We ran r2SCAN+U on VNb2O4 (space group No. 8) and found that its incompressibility is 175 GPa.
When Mn2MgCaO4 (space group No. 31) is calculated with r2SCAN, with HSE06's ε∞, the ε_s is 7.6.
We ran HSE06 with independent particles on paratellurite (tellurium dioxide) and found that its V_d (HSE06 bands) is 21.7, its ion-clamped IPA dielectric constant computed on HSE06 bands is 4.44 and its α at 193 nm based on the HSE06 electronic structure is 72.22 per μm. Experimentally, TeO2 (P41212) has an electronic permittivity of 5.38 (alpha, tetragonal paratellurite, single crystal, along c, 300 K, FT-IR reflectance).
When BeAs (space group Cmcm) is calculated with r2SCAN, the calculated band gap E_g is 0.00 eV.
We ran r2SCAN on Bi2Pt3S2 (space group No. 199) and found that its volume is 21.9 A^3/atom. In experiments on it, the volume is 21.25 Å³/atom (diffraction).
When beryllium silicate (Be2SiO4) (space group No. 148) (temperature: 300, grain: 20) is calculated with Boltzmann equation in PET-MAD, on a structure that the potential relaxed and DFT didn't, the relative coherence contribution to the lattice thermal conductivity at 300 K (BTE, machine-learned potential) is 2.00 %, the 4-phonon scattering normalised by total scattering for heat-transporting modes at 300 K (phonon Boltzmann equation, MLFF) is 3.0 %, the Λ at κ_cum/κ_L = 0.5 (MLP-based phonon BTE, 300 K) is 179.2 nm, the aa component of the lattice thermal conductivity tensor at 300 K (phonon Boltzmann equation, ML interatomic potential) is 49.25 W/mK, the bb component of the lattice thermal conductivity tensor at 300 K (BTE with MLIP force constants) is 49.25 W/mK and the κ_L along c at 300 K (MLIP-BTE) is 81.11 W/mK.
We ran r2SCAN on orthorhombic-I hafnium oxide (temperature: 300) and found that its r2SCAN Boltzmann-transport lattice thermal conductivity κ_l along the best-conducting direction at 300 K is 15.59 W/mK, its average LTC at 300 K excluding isotope scattering, from r2SCAN Boltzmann transport calculations is 14.72 W/mK, its r2SCAN BTE 4ph share of heat-carrying phonon scattering at T = 300 K is 2.6 %, its cutoff MFP giving half of the total lattice thermal conductivity at 300 K by the BTE with the r2SCAN meta-GGA is 69.1 nm, its κ_ph,a (300 K, r2SCAN BTE) is 15.59 W/mK and its b-axis lattice thermal conductivity at 300 K from the Boltzmann transport equation with r2SCAN is 13.28 W/mK. Experimentally, HfO2 (phase not stated) has a thermal conductivity of 1.1 W/(m K) (298 K).
We ran phonons at Γ and the response to a field (r2SCAN+rVV10) on ScSiTe3 (space group No. 148) (temperature: 900, bands: hse06, carriers: electrons, doping: 19) and found that its static dielectric constant used in AMSET is 12.8 and its effective phonon energy for polar optical scattering is 30 meV.